First-principles data

| Formula | Space group | System | measured | Method | Remark | Result |
|---|---|---|---|---|---|---|
| Na3Ag2Cl5 | C2/m | - | - | PBE | - | mean atomic volume 22.6 Å³/atom |
| Ni3Zn3GaAs | Amm2 | - | - | PET-OMat-S (machine-learned potential) | - | heat of formation -0.10 eV per atom |
| Ta3NiSi4 | Pm | - | - | MACE-MPA-0 (machine-learned potential) | - | isotropic shear modulus μ (Hill approximation) 63.41 GPa; Young's modulus (Voigt–Reuss–Hill average) 172.1 GPa |
| CoPd3Cu2Sn6 | P-3m1 | -2% uniaxial strain along [0001] | - | PBEsol | - | calculated band-gap energy 0.00 eV |
| GeSb2Se4 | - | atomically thin sheet | - | r2SCAN+rVV10 | doubtful | CBM depth below vacuum 5.57 eV |
| α-Si3N4 | P31c | - | - | PBEsol | doubtful | hole eff. mass (directional harmonic avg.) 1.364 mₑ |
| Mg4Zn3O7 | R3m | - | - | PBE | - | me* 0.31 mₑ |
| scrutinyite-type tin(IV) oxide | - | - | SnO2 (Pbcn): band gap 3.74 eV (film, optical transmission) | HSE06 | - | calculated band-gap energy 2.99 eV |
| La2FeAlO6 | Fm-3m | at 5 GPa | - | HSE06 | doubtful: the step to a band edge, which was taken from another method's bands, may not hold here | calculated band-gap energy 0.39 eV |
| Pb3ZrTi2O9 | Cmmm | external pressure of 7.5 GPa | - | r²SCAN | - | lattice parameter a 5.599 angstrom; b-axis lattice constant 16.78 angstrom; lattice parameter c 3.983 angstrom; density ρ 8.456 g/cm^3; mean nearest-neighbor separation 2.075 angstrom; shortest Pb–neighbor distance in the first coordination shell 2.529 angstrom |
| AgCuF2 | P4/mmm | - | - | r2SCAN+D3(BJ) | - | average Fermi velocity 1.656 10⁵ m/s |
| Nb3S5Se | - | sheet | - | PW91 | - | density of electronic states g(E) within roughly 0.2 eV on either side of the Fermi level 0.778 states/eV per atom |
| MgTiS3 | P1 | - | - | r²SCAN | - | lattice parameter a 3.533 angstrom; b-axis lattice constant 6.122 angstrom; lattice parameter c 9.426 angstrom; density ρ 2.794 g/cm^3; mean nearest-neighbor separation 2.371 angstrom |
| NaPAsI | Pmm2 | at the lattice parameters of AgPAsI | - | PBEsol | - | density of electronic states g(E) within roughly 0.2 eV on either side of the Fermi level 0.283 states/eV per atom; average Fermi velocity 7.450 10⁵ m/s |
| ordered PbGe0.5Si2.5 | Cm | uniaxial ε_[010] = -3%, ε⊥ = 0 | - | r²SCAN | - | mean nearest-neighbor separation 2.439 angstrom; shortest Si–neighbor distance in the first coordination shell 2.377 angstrom; distance from silicon to the furthest atom in its first coordination sphere 2.596 angstrom |
| MoFeSn | P63/mmc | -3% isotropic strain within the (0001) plane | - | PBE | - | density of electronic states g(E) within roughly 0.2 eV on either side of the Fermi level 0.811 states/eV per atom; maximum spin magnetic moment on a single atom 1.991 μB |
| GaAl2B3N6 | Cm | uniaxial strain ε = +0.75% along [010] | - | PBE0@PBE | - | calculated direct band gap 4.175 eV |
| HfCoNiSi2 | Cmme | - | - | PET-OMat-S (machine-learned potential) | - | B0 179 GPa |
| Li2Co12As7 | P-6 | - | - | PBE | - | net magnetization 0.08 μ_B/atom |
| CrN (chromium(III) nitride) | I4/mmm | external pressure of 2.5 GPa | CrN (phase not stated) at ambient pressure: ordered moment 2.36 μB (for Cr, 4.2 K, low-temperature distorted phase, neutron diffraction) | HSE06 | - | maximum spin magnetic moment on a single atom 2.668 μB |
| alpha-BiB3O6 | C2 | -0.8% uniaxial strain along [001] | - | HSE06 | - | calculated direct band gap 5.742 eV |
| CeNiSn | Pnma | - | volume 21.77 Å³/atom (diffraction) | PBEsol | - | mean atomic volume 20.3 Å³/atom |
| Ta2O5 (ditantalum pentoxide) | C2/m | -1% isotropic strain within the (001) plane | unstrained Ta2O5 (Pmmm): volume 12.73 Å³/atom (diffraction) | SevenNet-l3i5 (machine-learned potential) | - | mean atomic volume 13.6 Å³/atom |
| Ca3SrNb2O9 | P-3m1 | - | - | MACE-MPA-0 (machine-learned potential) | - | mean atomic volume 15.8 Å³/atom |